C6H15SSb (P31c): calculated and measured properties

### Volume
| source | value | notes |
|---|---|---|
| expt. | 10.18 Å³/atom | 150 K, diffraction |
| r²SCAN+rVV10 | 9.73 Å³/atom | calculated |